Simulation summary

With M11, we obtain for lithium orthovanadate [#139] (same cell size and shape as Li3NbO4) a calculated band gap of 6.75 eV. Experiment gives unstrained Li3VO4 (Pmn21) an optical gap of 3.87 eV (single crystal, UV-visible transmission edge). With SevenNet-0 (machine-learned potential), we obtain for PdNi2SnIn6 [#6] (remark: doubtful: it relaxed to a cell whose proportions differ from the given one's by over 8%; without LO-TO splitting) a highest phonon wavenumber at q = 0 (without LO–TO splitting) of 196 cm^-1. Calculations on cubic barium calcium tungstate with GGA-PBEsol yield a lowest optical-branch frequency at the BZ center (negative for an imaginary mode) of -102.1 cm^-1. Calculations on Ag2PtI3Br [#38] (same cell size and shape as K2PtI3Br) with GGA-PBEsol yield a lowest optical-branch frequency at the BZ center (negative for an imaginary mode) of -44.44 cm^-1. With rVV10, we obtain for C6Br6 [#14] (-1.5% biaxial strain parallel to (100)) an electron effective mass of 0.55 mₑ. Calculations on B5P2AsSb2 [#1] (P1 ordered phase, 56% dissimilar pairs) with GGA-PBEsol yield a B0 of 135 GPa. With PBEsol+D3, we obtain for krypton [#225] (under 3 GPa) a volume of 32.7 Å3/atom. Calculations on geikielite (magnesium titanate) (-4.5% uniaxial strain parallel to [0001]) with B3PW91 yield a calculated band gap of 5.47 eV. In experiments on unstrained MgTiO3 (geikielite, R-3), the band gap is 3.7 eV. Calculations on C4Cl4S3 [#2] with r2SCAN+D3(BJ) yield a Hill-averaged shear modulus GH of 4.90 GPa, a Hill-averaged Young's modulus of 12.75 GPa and a Poisson's ratio (Voigt–Reuss–Hill average) of 0.301. Calculations on KRhSe2 [#166] (-1% uniaxial strain parallel to [0001]) with MVS yield a harmonic mean of the directional hole effective masses of 1.292 mₑ. Calculations on C4F6 [#166] (under 6 GPa) with rVV10 yield a calculated smallest valence-to-conduction band gap at the same k-point of 5.605 eV. Calculations on TiNi2In [P4/mmm] with r²SCAN yield a formation energy of -0.35 eV per atom. Experimentally, TiNi2In (Fm-3m) has a formation enthalpy of -114 kJ/mol, or -0.295 eV per atom (by high-temperature direct reaction calorimetry). With HSEsol, we obtain for trirutile iron tellurate a magnetic moment of 1.11 μB per atom. With GGA-PBEsol, we obtain for γ-manganese(II) sulfide (under 1 GPa) (remark: not the ground state) a magnetic moment of 2.42 μB per atom. With PET-OMat-S (machine-learned potential), we obtain for WAlGe [#107] a B0 of 158 GPa. With GFN1-xTB (tight binding), we obtain for GaAl3BAs5 [R3m] (R3m order with 7% unlike pairs) (remark: doubtful: it includes the strain energy of another functional's geometry) a ΔE relative to the R3m ordered structure (14% unlike pairs) of -2.019 meV/atom. Calculations on TiPt2Al [#123] with HSE12 (remark: without LO-TO splitting) yield a highest phonon wavenumber at q = 0 (without LO–TO splitting) of 371 cm^-1. With mBEEF, we obtain for TbPtC2 [#38] an average DOS within approximately ±0.2 eV of the Fermi level of 0.799 states/eV per atom, a Fermi velocity averaged over the Fermi surface of 1.335 10⁵ m/s, a near-EF spin polarization of -77.80 % and a maximum spin magnetic moment on a single atom of 5.614 μB. Calculations on ordered In0.2Sc0.8N [#87] with HSE yield a calculated smallest valence-to-conduction band gap at the same k-point of 2.527 eV. Calculations on CrAg3 [#221] with WC yield a magnetic moment of 1.13 μB per atom. With LDA, we obtain for Ni3GeSi2 [#25] (+2.25% [001]/[100] shear strain) an average DOS within approximately ±0.4 eV of the Fermi level of 0.302 states/eV per atom, an elastic strain energy of 2.092 meV/atom and a shearing stress (τ) of 2.558 GPa. Calculations on CuHg2GaSe3S [#9] with MACE-MPA-0 (machine-learned potential) yield a B0 of 48 GPa. Calculations on pyrite-type platinum diphosphide [#205] with PET-MAD-S 1.6 (machine-learned potential) yield a volume of 15.7 Å3/atom. Measurements on it find a volume of 15.40 Å³/atom (diffraction). Calculations on Hf3PtSe8 [#164] (under biaxial strain of -4.5% in the (0001) plane, other dimensions fixed) with HSE06+D3(BJ) yield a calculated smallest valence-to-conduction band gap at the same k-point of 1.708 eV.